Crystal & Space group & Case & Theory & Remark & Result & experiment \\
\hline
NbMoSSe₃ & P3m1, trigonal & (0001)-plane biaxial strain: +1% & PBE+SOC & - & electronic density of states near the Fermi level (within about 0.2 eV) 0.460 states/eV per atom & - \\
Cs2SnBr6 & Fm-3m & - & PBE & - & mass density 4.030 g/cm³; mean distance to the closest neighbouring atom 2.951 angstrom; a-axis length 11.25 angstrom; mean radius of the first coordination shell around the bromine site 2.657 angstrom & a = 10.8 Å \\
Sr2ZrSnO6 & Amm2 & - & MACE-MPA-0+D3(BJ) (machine-learned potential) & - & isotropic shear modulus μ (Hill approximation) 63.57 GPa; polycrystalline Young's modulus (Hill) 166.1 GPa; νH 0.307; polycrystalline longitudinal sound velocity 6.337 km s⁻¹; isotropic aggregate VS 3.346 km s⁻¹; ΘD (elastic) 461.3 K & - \\
InGaPSb & Pmm2, orthorhombic & (001)-plane biaxial strain: -1.6% & CHGNet 0.3.0 (machine-learned potential) & doubtful: it relaxed to a cell whose proportions differ from the given one's by over 8% & strain energy per atom 1.414 meV per atom; average of the two in-plane principal stresses (tension taken as positive) -0.465 GPa & - \\
L21 Co₂FeGe & - & - & PBEsol & - & volume 11.4 Å^3/atom & - \\
m-Ni₄B₃ & - & (001)-plane biaxial strain: -2% & PBE & - & volume 8.4 Å^3/atom & unstrained Ni4B3 (C2/c): volume = 8.52 Å³/atom (diffraction) \\
Al2InN3 & Immm & - & PBEsol & - & volume 9.8 Å^3/atom & - \\
Au₅Sb & R32, rhombohedral & - & PET-OMAD-S (machine-learned potential) & - & volume 18.1 Å^3/atom & - \\
InAl2P3 & P3m1 & - & PBE & - & volume 22.6 Å^3/atom & - \\
lanthanum zirconium oxide & Fd3̄m, cubic & uniaxially strained by -2.4% along [001], zero transverse strain & LDA & - & me* 0.87 m₀ & - \\
LaCu₂Si₂ & I4/mmm, tetragonal & - & PBEsol & - & volume 16.7 Å^3/atom & - \\
SiWO₅ & Pm, monoclinic & (001)-plane biaxial strain: +0.5% & HSE06@PBE & - & calculated Eg 4.27 eV & - \\
rock-salt potassium bromide & - & at 2 GPa & PBE & - & me* 0.37 m₀ & KBr (Fm-3m) at ambient pressure: electron mass = 0.7 m_e (polaron mass, cyclotron resonance) \\
Mg₂TiGeO₆ & R3, rhombohedral & (0001)-plane biaxial strain: +0.5% & PBE & - & volume 10.4 Å^3/atom & - \\
Sr₂Sc₂CAs₂ & P6̄m2, hexagonal & - & PBEsol & - & enthalpy of formation -0.46 eV per atom & - \\
HfSSe & P3m1 & at 0.5 GPa & optB88-vdW & - & calculated Eg (direct) 1.572 eV & - \\
GeBi2S2Te2 & Cm & at 4 GPa & HSE06 & - & calculated Eg 0.38 eV & - \\
AlB2-type MgB2 & P6/mmm & - & MACE-MPA-0 (machine-learned potential) & without LO-TO splitting & highest optical phonon frequency at Γ 584 cm-1 & - \\
CsRbSn₂I₆ & P4/mmm, tetragonal & - & LDA & - & volume 44.8 Å^3/atom & - \\
ZnCd3Te4 & P-43m & - & WC & - & νH 0.366; polycrystalline longitudinal sound velocity 3.310 km s⁻¹; isotropic aggregate VS 1.521 km s⁻¹; ΘD (elastic) 159.2 K & - \\
CdCl2-type manganous chloride & - & - & rVV10 & not the ground state & C44 6.23 GPa; largest local magnetic moment (spin contribution) 4.374 μB; νH 0.301 & - \\
Cu₃SSe₂ & P3m1, trigonal & - & AM05 & - & electronic density of states near the Fermi level (within about 0.4 eV) 0.350 states/eV per atom & - \\
ZrAg & Pm3̄m, cubic & - & LDA & - & electronic density of states near the Fermi level (within about 0.2 eV) 1.544 states/eV per atom; average electron speed at the Fermi level 2.810 10⁵ m/s & - \\
Mg & Fm-3m & - & MACE-MPA-0 (machine-learned potential) & - & isotropic shear modulus μ (Hill approximation) 14.63 GPa; polycrystalline Young's modulus (Hill) 38.46 GPa; C11 45.55 GPa; C12 29.07 GPa; C44 21.48 GPa; νH 0.315 & Mg (P63/mmc): shear modulus = 17 GPa (298 K, annealed), Young's modulus = 44.8 GPa (298 K), Poisson's ratio = 0.29 (polycrystal, 295 K) \\
LaBiTi2O6 & R32 & at 7.5 GPa & PBEsol & - & a-axis length 5.584 angstrom; unit-cell parameter c 12.82 angstrom; mass density 7.766 g/cm³; mean distance to the closest neighbouring atom 2.055 angstrom; avg. NN distance at the Ti site (6 neighbors) 1.970 angstrom & - \\
ScGaN2 & R-3m & - & SevenNet-l3i5 (machine-learned potential) & - & volume 10.7 Å^3/atom & - \\
MgSn₅O₆ & Pm, monoclinic & at 5 GPa & PBE & - & calculated Eg 0.47 eV & - \\
Ge₂Bi₂Te₅ & Cm, monoclinic & - & B3LYP & - & calculated Eg (direct) 0.742 eV & - \\
zinc tin trioxide & C2/m, monoclinic & - & r²SCAN & - & bulk modulus B0 139 GPa & - \\
Li₂CoCl₄ & Cmmm, orthorhombic & - & r²SCAN & - & largest local magnetic moment (spin contribution) 2.546 μB & ordered moment = 2.19 μB (low temperature orthorhombic, for Co, 3.5 K, neutron powder diffraction) \\
Na₂Ta₂P₃Cl₃ & Amm2, orthorhombic & - & PBE & - & mass density 4.841 g/cm³; mean distance to the closest neighbouring atom 2.601 angstrom; a-axis length 8.546 angstrom; unit cell dimension b 3.280 angstrom; unit-cell parameter c 14.86 angstrom; avg. NN distance at the Na site (4 neighbors) 2.849 angstrom & - \\
FePtGe2 & P21 & +1.2% biaxial strain in the (001) plane & PBE & - & a-axis length 4.848 angstrom; unit cell dimension b 4.766 angstrom; unit-cell parameter c 5.221 angstrom; mass density 10.91 g/cm³; mean distance to the closest neighbouring atom 2.446 angstrom; shortest Fe–neighbor distance in the first coordination shell 2.417 angstrom & - \\